[SevenNet-0 (machine-learned potential)] cubic KLaZrNbO6 [#216], at 2.5 GPa: mean atomic volume = 14 A^3/atom
[rev-vdW-DF2] rhombohedral SnSb2S2Te2 [#160], -1.2% biaxial strain in the (0001) plane: mean atomic volume = 28 A^3/atom
[MACE-MPA-0 (machine-learned potential)] orthorhombic YNbCoAu [#38]: mean atomic volume = 19 A^3/atom
[PBEsol] tetragonal Ta2SiC [#123]: mean atomic volume = 14 A^3/atom
[PBE+D3(BJ)] monoclinic BiSbTe3 [#11], -0.5% biaxial strain in the (001) plane: mean atomic volume = 33 A^3/atom
[PBEsol] rutile hafnium dioxide, +3.6% uniaxial strain along [100]: mean atomic volume = 12 A^3/atom [lab value: unstrained HfO2 (P21/c): volume = 11.53 Å³/atom (diffraction)]
[LDA] trigonal Pb3S2Se [#164], +1.6% biaxial strain in the (0001) plane: mean atomic volume = 26 A^3/atom
[SevenNet-l3i5 (machine-learned potential)] monoclinic InGa2Al3As6 [#8]: mean atomic volume = 25 A^3/atom
[rVV10] A15 V3Sb: mean atomic volume = 15 A^3/atom [lab value: volume = 15.07 Å³/atom (diffraction)]
[MEAM (force field)] orthorhombic MnFe2Ni3 [#47], -1.5% biaxial strain in the (100) plane: mean atomic volume = 11 A^3/atom
[PBE] orthorhombic SrMgCl4 [#36]: mean atomic volume = 26 A^3/atom
[LDA] monoclinic Mg2GeSiN4 [#7], -1% uniaxial strain along [100]: mean atomic volume = 11 A^3/atom
[PBE] trigonal HfZr2O6 [#164], at 8 GPa: mean atomic volume = 11 A^3/atom
[r2SCAN] orthorhombic CdZnSeS [#25]: mean atomic volume = 24 A^3/atom
[PET-OMat-S (machine-learned potential)] rhombohedral In3Al4P3As4 [#160], +1.6% uniaxial strain along [0001]: mean atomic volume = 25 A^3/atom
[PBEsol] CdMgSSe [P3m1], +1.5% biaxial strain in the (0001) plane: mean atomic volume = 26 A^3/atom
[PBE+D3(BJ)] AgNS2 [Imm2], at 2 GPa: mean atomic volume = 16 A^3/atom
[vdW-DF-cx] K3Sb [P63/mmc], at 1.5 GPa: mean atomic volume = 39 A^3/atom [lab value: K3Sb (P63/mmc) at ambient pressure: volume = 42.02 Å³/atom (diffraction)]
[PBEsol] Ag3Cu3Sn2 [Pm], +1.5% biaxial strain in the (001) plane: mean atomic volume = 16 A^3/atom
[PET-OMAD-S (machine-learned potential)] tetragonal In5GaBi6 [#115], +0.75% biaxial strain in the (100) plane: mean atomic volume = 29 A^3/atom
[PBE] rhombohedral Li3Ag3Sn2 [#160], +1% uniaxial strain along [1-100]: mean atomic volume = 18 A^3/atom
[PBEsol] rhombohedral Fe2Co [#155]: mean atomic volume = 10 A^3/atom
[PBEsol] white tin (elemental tin), -3% biaxial strain in the (001) plane: mean atomic volume = 26 A^3/atom [lab value: unstrained Sn (I41/amd): volume = 27.06 Å³/atom (298 K, diffraction)]
[PBEsol] CuPt-ordered Ga2PAs: mean atomic volume = 22 A^3/atom
[PET-OMAD-S (machine-learned potential)] heazlewoodite-type nickel subselenide: mean atomic volume = 14 A^3/atom [lab value: volume = 15.22 Å³/atom (diffraction)]
[PET-MAD-S 1.6 (machine-learned potential)] hexagonal dihafnium sulfide [#194], at 12 GPa: mean atomic volume = 18 A^3/atom
[MACE-MPA-0 (machine-learned potential)] tetragonal MgZnPb2Sb4 [#82]: mean atomic volume = 35 A^3/atom
[PET-OMat-S (machine-learned potential)] Ag2AuSn [P3m1], at 8 GPa: mean atomic volume = 18 A^3/atom
[vdW-DF-C09] trigonal CaAl2Si2 [#164]: mean atomic volume = 21 A^3/atom [lab value: volume = 21.11 Å³/atom (diffraction)]
[r²SCAN+D3(BJ)-ATM] LaRu4P12 [Im-3], -0.5% uniaxial strain along [001]: mean atomic volume = 15 A^3/atom
[PBEsol] monoclinic PtPd2Cd [#12]: mean atomic volume = 16 A^3/atom
[BLYP] wurtzite AlP [P63mc], -2% uniaxial strain along [1-100]: mean atomic volume = 22 A^3/atom